According to r²SCAN, ZrGeO4 in P2/c, no. 13 has a volume of 10.4 Å³ per atom. In experiments on ZrGeO4 (I41/a), the volume is 10.41 Å³/atom (diffraction).
According to r²SCAN, Pd5B2 in C2/c, no. 15 has a volume of 12.4 Å³ per atom. Experiment gives it a volume of 12.26 Å³/atom (diffraction).
At the r²SCAN level, Sn3Sb2Te3 in Amm2, no. 38 shows a volume of 32.1 Å³ per atom.
According to r²SCAN, LaTiVO6 in Pna21 has a volume of 12.0 Å³ per atom.
At the r²SCAN level, NiPtZn2 in P4/mmm, no. 123 shows a volume of 12.9 Å³ per atom.
At the r²SCAN+U level, Li2CoF4 in C2/m, no. 12 shows a volume of 10.5 Å³ per atom.
According to r²SCAN, AgMgF5 in P21/m, no. 11 has a volume of 14.3 Å³ per atom.
At the r²SCAN+rVV10 level, LiClF2 in I-42d, no. 122 shows a volume of 14.8 Å³ per atom.
According to r²SCAN, Ni2ZrN2 in P-3m1 has a volume of 10.6 Å³ per atom.
At the r²SCAN level, SrAg4Cd2 in I4/mmm, no. 139 shows a volume of 21.3 Å³ per atom.
At the PBE level, Ni2PtGe in I4/mcm shows a volume of 13.0 Å³ per atom.
At the r²SCAN+rVV10 level, NbReO6 in P1, no. 1 shows a volume of 13.1 Å³ per atom.
According to r²SCAN+rVV10, ThSbTe in P4/nmm has a volume of 29.9 Å³ per atom.
According to r²SCAN+rVV10, CsMgAs in P4/nmm has a volume of 30.2 Å³ per atom.
According to r²SCAN, SrPtAl in Pnma has a volume of 22.7 Å³ per atom.
At the r²SCAN level, LiCaAuSb in F-43m, no. 216 shows a volume of 21.6 Å³ per atom.